First-principles data

Crystal & Symmetry & System & Theory & Remark & Result & experimental value \\
\hline
Ni3AlTe2 & P63/mmc, No. 194 & - & r²SCAN+rVV10 & - & formation energy -0.36 eV/atom & - \\
MgTiN2 & Fd-3m, No. 227 & - & HSE & - & HSE06 maximum zone-center phonon frequency without the non-analytical term correction 715 cm⁻¹ & - \\
Ac5Sn3O & P63/mcm & - & r²SCAN+rVV10 & - & bulk elastic modulus 57 GPa & - \\
ordered Hf2In0.5Ga0.5C & R3m, No. 160 & (0001)-oriented surface & r²SCAN & - & surface energy per unit area 1.77 J/m^2 & - \\
Al28Si6P21 & P-4m2, No. 115 & wavelength: 555, thickness: 200 & r²SCAN, for the best-conducting or the mean polarisation & above a zero of ε1 at 0.77 eV that is too damped to count & ħω_p of the lowest plasmon (most conductive polarisation or polarisation average) 17.13 eV & - \\
Y4Zr3O12 & P-1, No. 2 & - & r²SCAN & - & volume 13.3 Å³/atom & - \\
NiPb2 & P42/mnm, No. 136 & - & r²SCAN & - & plasma frequency anisotropy ωp,mid/ωp,max along the principal axes 0.91; integrated solar absorptance A_sol of an optically flat surface 35 %; visible light transmittance of a film 10 nm thick 15 %; −ε1/ε2 at 633 nm 0.22; reflectance at 633 nm 62 %; reflectivity difference ΔR between polarisations at λ = 633 nm 6 points & - \\
perovskite calcium titanate & Pnma, No. 62 & - & r²SCAN & - & volume 11.1 Å³/atom & volume = 11.17 Å³/atom (diffraction) \\
chalcopyrite cadmium silicon phosphide & - & - & r²SCAN & - & dn_avg/dP -4.07 10⁻³ per GPa; maximum stress-optic constant C 38.06 per TPa; maximum acousto-optic figure of merit M2 for longitudinal waves 18.15 10⁻¹⁵ s³/kg; Brillouin figure (n⁷p²/ρv)_max 144.7 10⁻⁹ m² s/kg & - \\
FeCo2Be & Fm-3m, No. 225 & - & r²SCAN & - & theoretical density 7.55 g/cm3; energy above the lowest-energy combination of other phases 54 meV/atom; cohesive energy Ec 4.63 eV/atom; total density of states (TDOS) at EF 0.63 per eV per atom & - \\
ZnB2Se4 & I-4 & - & r²SCAN & - & bulk elastic modulus 71 GPa & - \\
NiPd4O5 & P42/m, No. 84 & gap: HSE06, wavelength: 450, period: 100, width: 30, height: 150 & Meep, on r²SCAN+U with the gap of HSE06 & - & wire-grid polarisation extinction ratio for 450 nm light 16.3 dB; wire-grid polarizer transmittance at 450 nm 81 % & - \\